Calculated properties

DFT (PBEsol) gives CsLiTeCl6 (P312) (at 6 GPa) a mean atomic volume of 24.8 Å³ per atom.

MACE-MPA-0 (machine-learned potential) gives BiAgOTe (P4/nmm) a mean atomic volume of 21.9 Å³ per atom.

rVV10 gives GaCl₃ (R3̄) (P = 3 GPa) a mean atomic volume of 21.1 Å³ per atom. When GaCl3 (C2/m) at ambient pressure is measured, the volume is 29.31 Å³/atom (diffraction).

r²SCAN+D3(BJ) gives LuAlO₃ (P6̄m2) a mean atomic volume of 13.9 Å³ per atom.

WC predicts that CdNa₂Cl₂Br₂ (I4/mmm) has a mean atomic volume of 29.0 Å³ per atom.

DFT (r2SCAN) predicts that NaHClF (Pmn21) has a mean atomic volume of 15.9 Å³ per atom.

SevenNet-l3i5 (machine-learned potential) predicts that Al₂RuW (Ama2) (remark: doubtful: it relaxed to a cell whose proportions differ from the given one's by over 8%) has a mean atomic volume of 15.0 Å³ per atom.

PET-OMat-S (machine-learned potential) predicts that B3P2Sb (Imm2) has a mean atomic volume of 13.6 Å³ per atom.

DFT (r2SCAN) predicts that InCoO₄ (P2₁/c) has a mean atomic volume of 10.6 Å³ per atom.

optB88-vdW gives SnTi₃ (Pm3̄m) a mean atomic volume of 17.9 Å³ per atom.

r²SCANh predicts that Ag2InAlS2Se2 (C2) has a mean atomic volume of 24.4 Å³ per atom.

MACE-MPA-0 (machine-learned potential) predicts that NiCoLa₂O₆ (R3̄) has a mean atomic volume of 11.9 Å³ per atom.